Computed values

With HSEsol, we obtain for the zirconium niobium nitride Zr2NbN (P63/mmc, No. 194) a cell volume per atom of 16.4 Å3/atom. Calculations on LaPtGe2Sn (I4mm, No. 107) with OFR2 yield a cell volume per atom of 21.7 Å3/atom. With DFT (PBEsol), we obtain for ordered Mg0.25Cd0.5Zn0.25S (Pm, No. 6) a cell volume per atom of 22.7 Å3/atom. In experiments on unstrained Se (P3221), the volume is 27.10 Å³/atom (diffraction). Calculations on trigonal selenium ((0001) plane strained biaxially by +4.5%) with r2SCAN+D3(BJ) yield a cell volume per atom of 29.0 Å3/atom. Experiment gives BiPO4 (P21/m) a volume of 13.44 Å³/atom (diffraction). With PET-OMAD-S (machine-learned potential), we obtain for bismuth phosphate (Cmcm, No. 63) a cell volume per atom of 13.3 Å3/atom. Calculations on ordered Hg0.5Zn0.5Se0.75Te0.25 (Cm, No. 8) with Stillinger-Weber (force field) yield a cell volume per atom of 26.8 Å3/atom. Calculations on the vanadium tin oxide VSnO2 (R-3m, No. 166) with HISS yield a cell volume per atom of 13.5 Å3/atom. In experiments on unstrained GaSe (P63/mmc), the volume is 24.13 Å³/atom (diffraction). Calculations on γ-gallium selenide (R3m, No. 160) (uniaxial strain ε = +1.6% along [1-100]) with r2SCAN+D3(BJ) yield a cell volume per atom of 24.7 Å3/atom. Experimentally, ZnSiO3 (C2/c) has a volume of 11.05 Å³/atom (diffraction). Calculations on zinc metasilicate (R3c, No. 161) with DFT (PBEsol) yield a cell volume per atom of 8.4 Å3/atom. With r2SCAN+SOC, we obtain for ordered Sn0.5Ge0.5 (P-3m1, No. 164) (under 1 GPa pressure) a cell volume per atom of 28.5 Å3/atom. With DFT (r2SCAN), we obtain for intermetallic MnIr2Ga (P4/mmm, No. 123) a cell volume per atom of 13.8 Å3/atom. With DFT (PBEsol), we obtain for chalcopyrite zinc tin phosphide (I-42d, No. 122) ((001) plane strained biaxially by -1%) a cell volume per atom of 22.1 Å3/atom.